Calculated properties

When ordered BaZr0.5Hf0.5O3 (P4/mmm) is calculated with PBE, the cell length a is 5.955 Å, the unit-cell parameter c is 4.210 Å, the D_calc is 7.122 g/cm3 and the average nearest-neighbour interatomic distance is 2.274 Å. We ran PBE on Ni9B2Si4 (I-42m) and found that its cell length a is 8.619 Å and its unit-cell parameter c is 4.184 Å. We ran PBEsol on Y2In3GaAs6 (Pmm2) (at 4 GPa) and found that its cell length a is 3.989 Å, its lattice constant b is 5.430 Å, its unit-cell parameter c is 11.81 Å, its D_calc is 6.759 g/cm3, its average nearest-neighbour interatomic distance is 2.746 Å and its average distance from the As site to its 6 nearest neighbors is 2.803 Å. We ran r2SCAN on ordered PbS0.8Se0.2 (C2/m) (+3% biaxial strain in the (001) plane) and found that its cell length a is 14.53 Å, its lattice constant b is 4.381 Å, its unit-cell parameter c is 10.21 Å, its D_calc is 7.307 g/cm3, its average nearest-neighbour interatomic distance is 2.994 Å and its shortest S nearest-neighbour distance is 2.976 Å. When beta-HgS is calculated with PBEsol, the cell length a is 5.889 Å, the D_calc is 7.567 g/cm3 and the average nearest-neighbour interatomic distance is 2.550 Å. In the lab, HgS (F-43m) shows a = 5.852 Å (sphalerite, 298 K) and a density of 7.73 g/cm³ (β (black), powder). We ran PBE on Sr2BiNbO6 (P4/mmm) and found that its cell length a is 4.278 Å, its unit-cell parameter c is 8.514 Å, its D_calc is 6.107 g/cm3 and its average nearest-neighbour interatomic distance is 2.246 Å. We ran PBEsol on ordered In0.5Al0.5P0.5Sb0.5 (Pmm2) and found that its cell length a is 4.205 Å, its lattice constant b is 4.272 Å, its unit-cell parameter c is 6.007 Å, its D_calc is 4.532 g/cm3, its average nearest-neighbour interatomic distance is 2.522 Å and its shortest Al nearest-neighbour distance is 2.437 Å. When TaRuAgAl (F-43m) is calculated with PBE, the cell length a is 6.351 Å, the D_calc is 10.81 g/cm3 and the average nearest-neighbour interatomic distance is 2.750 Å. We ran PBEsol on ordered HgSe0.5Te0.5 (R3m) (at 6 GPa) and found that its cell length a is 4.330 Å, its unit-cell parameter c is 21.23 Å, its D_calc is 8.785 g/cm3, its average nearest-neighbour interatomic distance is 2.613 Å, its shortest Hg nearest-neighbour distance is 2.570 Å and its longest Hg bond length in the first coordination shell is 2.729 Å. We ran PBEsol on yavapaiite-type BaGeP2O8 (-2% uniaxial strain along [100]) and found that its cell length a is 7.832 Å, its lattice constant b is 5.123 Å, its unit-cell parameter c is 7.737 Å, its D_calc is 4.298 g/cm3, its average nearest-neighbour interatomic distance is 1.665 Å and its shortest P nearest-neighbour distance is 1.521 Å. We ran r2SCAN on stibiocolumbite (SbNbO4) (-0.5% biaxial strain in the (001) plane) and found that its cell length a is 5.539 Å, its lattice constant b is 4.908 Å, its unit-cell parameter c is 11.94 Å, its D_calc is 5.701 g/cm3, its average nearest-neighbour interatomic distance is 1.921 Å and its shortest Sb nearest-neighbour distance is 2.013 Å. Measurements on SbNbO4 (Pna21) find a = 5.557, b = 4.932, c = 11.795 Å (diffraction, on the paper's own axes). Measurements on unstrained SbNbO4 (stibiocolumbite, Pna21) find a density of 5.728 g/cm³ (calculated from X-ray cell). We ran r2SCAN on LaLuY2O6 (Pm) (-3% uniaxial strain along [010]) and found that its cell length a is 5.900 Å, its lattice constant b is 3.562 Å, its unit-cell parameter c is 6.692 Å, its D_calc is 6.946 g/cm3, its average nearest-neighbour interatomic distance is 2.264 Å and its shortest O nearest-neighbour distance is 2.161 Å.